First-principles data

crystal & space group & method & result & experimental value \\
\hline
CaAgBi & Pnma & r²SCAN+rVV10 & computed E$_{gap}$ 0.0 eV & - \\
RaCdSnTe4 & I-4 & r2SCAN & magnetic moment 0.0 μB per atom & - \\
SrFe$_{2}$O$_{4}$ & I-4 & r²SCAN+U & average volume per atom 16 Å^3/atom & SrFe2O4 (P21/c): volume = 14.32 Å³/atom (diffraction) \\
NaSn$_{2}$P$_{2}$ & R-3m & rev-vdW-DF2 & average volume per atom 24 Å^3/atom & - \\
SbCl5·H2O & P1 & optB86b-vdW & heat of formation -0.8 eV/atom & - \\
TbFeH$_{3}$ & Pm-3m & PBE & shear modulus G 58 GPa; Young's modulus of elasticity 151 GPa & - \\
M-type hexaferrite SrFe$_{12}$O$_{19}$ & - & r²SCAN+U & heat of formation -1.8 eV/atom & - \\
chalcopyrite copper indium sulfide & I-42d & r²SCANh & heat of formation -0.7 eV/atom & formation enthalpy = -221.7 kJ/mol \\
YPtSi3 & Cmmm & r2SCAN & heat of formation -0.8 eV/atom & - \\
BaZnPF & P4/nmm & r2SCAN & heat of formation -2.1 eV/atom & - \\
CsCoO2 & Cc & r²SCAN+U & maximum local moment m$_{max}$ 2.71 μB; J$_{s}$ 0.00 T; ferromagnetic stabilization energy relative to the lowest competing magnetic order -281 meV per magnetic atom & CsCoO2 (Cmce): ordered moment = 2.628 μB (for Co, 300 K, neutron powder diffraction) \\
Na$_{6}$(C$_{2}$)(CN$_{2}$)$_{2}$ & Fmmm & r2SCAN & heat of formation -0.4 eV/atom & - \\
Cs$_{2}$PbTa$_{2}$O$_{7}$ & Imm2 & r2SCAN & heat of formation -2.6 eV/atom & - \\
CdBe$_{4}$S$_{5}$ & I-4m2 & PBE & average volume per atom 16 Å^3/atom & - \\
Ta$_{3}$B$_{2}$As$_{2}$ & P-6m2 & PBE & shear modulus G 130.3 GPa; Young's modulus of elasticity 325 GPa & - \\
RbAgCdSe$_{2}$ & I-4m2 & r²SCAN+rVV10 & heat of formation -0.8 eV/atom & - \\